Simulation summary

Crystal  Space group  System  Method  Remark  Result  lab value
orthorhombic Zr₄N₃O  Cmmm  -  SOGGA  -  atomic volume 12 Å³/atom  -
hexagonal lanthanum oxysulfide  P3̄m1  uniaxial [11̄00] strain of -3%  DFT-PBEsol  -  elastic strain energy 6.848 meV per atom; σ (uniaxial, tension positive) -3.667 GPa  -
cubic MgVRh₂  Fm3̄m  -  DFT-PBEsol  -  enthalpy of formation -0.4 eV per atom  -
Cd2LuPt  Cmcm  -  DFT-r2SCAN  -  atomic volume 21 Å³/atom  -
monoclinic SrMg₄O₅  C2/m  +4.5% (001) biaxial strain  DFT-PBEsol  -  harmonic mean of the directional hole effective masses 0.857 m0; elastic strain energy 24.54 meV per atom; average in-plane stress (tensile positive) 7.653 GPa  -
cubic NaMoTl₂F₆  Fm3̄m  -  DFT-PBEsol  -  VRH shear modulus G 16.14 GPa; aggregate Young's modulus Y (VRH) 43.60 GPa; C11 91.99 GPa; C12 26.87 GPa; C44 9.67 GPa; largest atomic spin magnetic moment 2.421 μB  -
Ti2Se3  R-3m  -  PBEsol+DMFT  -  maximum long-time d-shell magnetic moment in the paramagnetic phase 0.268 μB; highest instantaneous on-site magnetic moment of the d electrons 1.584 μB; quasiparticle mass enhancement 1/Z 1.308  -
rhombohedral BaPb₃  R3̄m  (0001) in-plane biaxial strain of +1.6%, no out-of-plane cell relaxation  DFT-PBEsol  -  density of states N(E) averaged over approximately E_F ± 0.4 eV 0.503 states/eV per atom; elastic strain energy 3.737 meV per atom; average in-plane stress (tensile positive) 1.168 GPa  -
trigonal diiron silicide  P3̄m1  +1.6% [0001] uniaxial strain, lateral dimensions fixed  DFT-PBEsol  -  theoretical energy gap 0.0 eV  -
monoclinic Ag₄Au₄Al  Cm  -2% (001) biaxial strain  DFT-HSE06  -  atomic volume 17 Å³/atom  -
PtZrVTe6  Cm  -  BEEF-vdW  -  theoretical energy gap 0.0 eV  -
Sr2BiSbO6  R-3  -  HSE06+BSE  -  median optical excitation energy 6.684 eV  -
tetragonal Nb₄Mo  I4/m  -  DFT-PBEsol  -  density of states N(E) averaged over approximately E_F ± 0.2 eV 1.123 states/eV per atom  -
cubic Ba₂PbTiO₆  Fm3̄m  +1% (001) biaxial strain  DFT-PBEsol  -  static dielectric constant 57  -
trigonal Fe₃Ir₂Ni₅  P3m1  -  MACE-MPA-0 (machine-learned potential)  -  atomic volume 12 Å³/atom  -
monoclinic C₁₀H₁₀Br₄  P2₁/c  at p = 6 GPa  r2SCAN+D3(BJ)  -  unit-cell edge length a 6.235 angstrom; b 9.472 angstrom; unit-cell parameter c 8.356 angstrom; D_calc 3.107 g/cc; mean nearest-neighbour (NN) spacing 1.280 angstrom; shortest bond length from Br to its first coordination sphere 1.968 angstrom  C10H10Br4 (P21/c): a = 6.97, b = 9.88, c = 9.235 Å (single crystal, 298 K, single-crystal X-ray diffraction, on the paper's own axes)
Ru3Ni  Imm2  -  DFT (LDA)  doubtful: it includes the strain energy of another functional's geometry  enthalpy of formation 0.1 eV per atom  -
orthorhombic AgAuAl  Amm2  -  DFT (LDA)  doubtful: it includes the strain energy of another functional's geometry  enthalpy of formation -0.3 eV per atom  -
monoclinic benzene (C6H6)  P21/c  -  PBEsol+D3(BJ)  -  electron effective mass m* 1.56 m0  -
rhombohedral BaSrPBr  R3m  -  RPA@r2SCAN  -  enthalpy of formation -1.8 eV per atom  -
tetragonal La₂Pd₄Al₃Si  P4̄m2  -  DFT-r2SCAN  -  B_0 108 GPa  -
BSeS  P-1  -  r2SCAN+D3(BJ)  doubtful  electron effective mass m* 2.27 m0  -
Cs3Ag2I  P4/mmm  +3% uniaxial strain along [100]  N12-SX  -  theoretical min. direct gap 1.333 eV  -
NbMoW4CN5  Pm  -  HSEsol  -  density of states N(E) averaged over approximately E_F ± 0.4 eV 0.334 states/eV per atom  -
rhombohedral Cd₅Hg₃Se₆Te₂  R3m  -  DFT-HSE06  -  theoretical energy gap 0.2 eV  -
orthorhombic Si₂CN₄  Aea2  -1.5% (010) biaxial strain  GFN1-xTB (tight binding)  -  atomic volume 14 Å³/atom  -
Sr2Au2PAs  P-6m2  +2.4% uniaxial strain along [11-20]  DFT (LDA)  -  theoretical energy gap 0.0 eV  -
tetragonal MgLa₂CoAg  P4/mmm  -  DFT-HSE06  doubtful: it includes the strain energy of another functional's geometry  enthalpy of formation 0.0 eV per atom  -
monoclinic SrTiNiAs₂  C2  -  DFT-PBEsol  -  enthalpy of formation -0.8 eV per atom  -
tetragonal Ti₄O₅  I4/m  +1% (001) biaxial strain  HSE12s  -  atomic volume 10 Å³/atom  -
hexagonal strontium nickelate  -  -  DFT-HSE06  -  unit-cell edge length a 5.385 angstrom; unit-cell parameter c 4.733 angstrom; D_calc 5.430 g/cc; mean nearest-neighbour (NN) spacing 2.016 angstrom; shortest bond length from Sr to its first coordination sphere 2.696 angstrom; longest Sr bond length in the first coordination shell 2.909 angstrom  a = 5.354, c = 4.856 Å (powder X-ray diffraction)
rhombohedral RuCu₃Al₃  R3m  -  DFT-PBEsol  -  density of states N(E) averaged over approximately E_F ± 0.2 eV 0.508 states/eV per atom  -